DFT results

Q: What does HSE06@PBE give for Ga₂Al₂PN₃(110) surface (Fmm2) (film 11.9 angstroms in thickness)?
A: The calculated bandgap is 1.72 eV.

Experiment gives Sb2Te3 (R-3m) a volume of 31.97 Å³/atom (302 K, diffraction).
Q: What does PBEsol+D3(BJ) give for Sb2Te3 (R-3m)?
A: The mean atomic volume is 29.8 Å3/atom.

Task: estimate the optB88-vdW result for Cd₃S₂Se (C2/m).
Answer: mean atomic volume 22.1 Å3/atom

Measurements on WO3 (P21/c) find an electron affinity of 6.4 eV.
Q: What does AM05 give for hexagonal WO₃(112̄0) surface (P6/mmm) (film 12.4 angstroms in thickness)?
A: The conduction band minimum below the vacuum level is 6.27 eV.

Task: estimate the PBE result for MoVS4 (P-6m2).
Answer: electronic DOS in a window of about ±0.4 eV centered on the Fermi energy 0.271 states/eV per atom, spin polarization P close to the Fermi level -21.97 % and largest local spin magnetic moment μ_spin 0.912 μ_B

Task: estimate the PBE result for Ti₄Cr₂CN (P3̄m1).
Answer: electronic DOS in a window of about ±0.4 eV centered on the Fermi energy 0.792 states/eV per atom, spin polarization P close to the Fermi level 3.92 % and largest local spin magnetic moment μ_spin 2.248 μ_B

Task: estimate the PET-OMat-S (machine-learned potential) result for beta-GaAlO₃(100) surface (C2/m) (film 6.0 angstroms in thickness).
Answer: surface energy per unit area 0.37 J m-2

Q: What does MACE-MPA-0+D3(BJ) (machine-learned potential) give for LaSi2TaO8 (I-4m2)?
A: The Voigt–Reuss–Hill shear modulus is 73.28 GPa, the VRH Young's modulus is 194.8 GPa, the second-order elastic constant C11 is 343.3 GPa, the second-order elastic constant C12 is 60.86 GPa, the second-order elastic constant C13 is 127.0 GPa and the second-order elastic constant C33 is 422.0 GPa.

Q: What does PBEsol give for substitutional arsenic on the tin site in Ag₆InSn (P4/mmm) (1 in every 4 substituted)?
A: The electronic DOS in a window of about ±0.4 eV centered on the Fermi energy is 0.287 states/eV per atom.

Measurements on AgGaO2 (R-3m) find a band gap of 2.38 eV (α, delafossite).
Q: What does LDA give for alpha-AgGaO₂ (R3̄m)?
A: The calculated bandgap is 0.64 eV.

Task: estimate the PBEsol result for substitutional cadmium on the magnesium site in MgCuZn (Imma) (dopant: Cd, 25%).
Answer: lattice parameter along the a axis 4.988 Å, lattice parameter b 5.006 Å, length of lattice vector c 7.069 Å, doped-site bond distance d_avg, averaged over the 16 nearest neighbours 2.966 Å and ΔV/V (per-atom volumes) -0.155 %

As measured, undoped Li3PO4 (γ, Pnma) has a band gap of 8.0 eV (single crystal).
Q: What does HSE06@PBE give for As substituting for P in beta-Li3PO4 (Pmn21) (1 in 4)?
A: The calculated largest eigenvalue gap in the neighborhood of the Fermi level is 6.835 eV and the calculated energy of the lowest unoccupied state relative to the highest occupied state is 6.835 eV.

Task: estimate the SCAN result for Mg2ZnO3 (C2/m) (remark: doubtful: it includes the strain energy of another functional's geometry).
Answer: heat of formation -2.57 eV per atom

Task: estimate the PBE result for neutral sulfur on the gallium site in a sheet of GaS (supercell of 36 atoms) (remark: doubtful).
Answer: total magnetic moment per cell 1 μ_B

Task: estimate the PBE result for a (100) film of WMo (about 8 Å thick, with Ta for the outermost Mo).
Answer: E_vac − EF 4.02 eV

Task: estimate the PBE result for Sb (Fm3̄m).
Answer: electronic DOS in a window of about ±0.4 eV centered on the Fermi energy 0.740 states/eV per atom